Simulation summary

Compound; Symmetry; Case; Theory; Remark; Result; experiment
In₂O₃; No. 60; +4.5% isotropic strain within the (001) plane; r2SCAN+D3(BJ)-ATM; -; computed E_gap 1.08 eV; unstrained In2O3 (Ia-3): band gap = 2.95 eV (ceramic, diffuse reflectance)
α-Sn; No. 227; +1% isotropic strain within the (110) plane; DFT (LDA); -; "DOS within ~0.2 eV of E_F 0.063 states/eV per atom; energy difference ΔE with respect to the unstrained lattice 1.734 meV per atom; mean in-plane stress (negative in compression) 0.809 GPa"; -
ordered MoGe₀.₅Si₁.₅; No. 129; -; DFT-PBEsol; -; "C33 483.6 GPa; C44 193.8 GPa; Poisson's ratio ν_H in the Hill approximation 0.164; polycrystalline longitudinal elastic wave velocity v_l 7.989 km/s; polycrystalline transverse sound velocity 5.064 km/s; Debye characteristic temperature from elastic data 693.9 K"; -
ordered Ga₀.₆₂₅In₀.₃₇₅N; No. 156; -; AM05; -; computed lowest direct bandgap 0.406 eV; -
Li₂RbCs₃P₂; No. 6; -; DFT-r2SCAN; -; computed lowest direct bandgap 1.405 eV; -
BaCa₂Te₃; No. 164; -; PET-OMAD-S (machine-learned potential); -; "VRH shear modulus G 21.29 GPa; E_Hill 53.18 GPa; C11 62.10 GPa; C12 18.95 GPa; C13 24.81 GPa; C33 56.48 GPa"; -
anticotunnite Li₂S; -; -1% isotropic strain within the (100) plane; DFT-r2SCAN; -; "energy difference ΔE with respect to the unstrained lattice 0.938 meV per atom; mean in-plane stress (negative in compression) -1.074 GPa"; -
ZrTi₂C₃; No. 71; -; DFT-r2SCAN; -; "DOS within ~0.2 eV of E_F 0.134 states/eV per atom; intraband plasma frequency ω_p (isotropic average) 3.479 eV; orientation-averaged ρλ product 26.53 10⁻¹⁶ Ω m²"; -
AlSiTe₃; No. 162; -; DFT-HSE06; -; computed E_gap 1.69 eV; -
GaAl₂CuLa; No. 107; +3% isotropic strain within the (001) plane; MACE-MPA-0 (machine-learned potential); without LO-TO splitting; highest-frequency Γ mode without LO–TO splitting 266 cm^-1; -
Mn₃HgS₂Te₂; No. 8; -; DFT-r2SCAN; -; computed E_gap 0.67 eV; -
In₂CdTe₄; No. 87; -; DFT-HSE06; -; V/N 36.7 A^3/atom; In2CdTe4 (I-4): volume = 34.10 Å³/atom (diffraction)
WNa₃O₃F₃; No. 146; +1.2% strain applied along the [0001] axis; DFT-PBEsol; -; computed lowest direct bandgap 4.740 eV; -
AuNb; No. 11; -; DFT-PBEsol; without LO-TO splitting; highest-frequency Γ mode without LO–TO splitting 237 cm^-1; -
SnCs₂Cl₅Br; No. 107; -; DFT-PBEsol; -; V/N 31.7 A^3/atom; -
Cs₃F₂Cl; No. 164; -; DFT-HSE06; -; "unit cell dimension a 4.481 angstrom; c lattice constant 11.16 angstrom; ρ_calc 4.039 g/cm³; average nearest-neighbour interatomic distance 3.137 angstrom"; -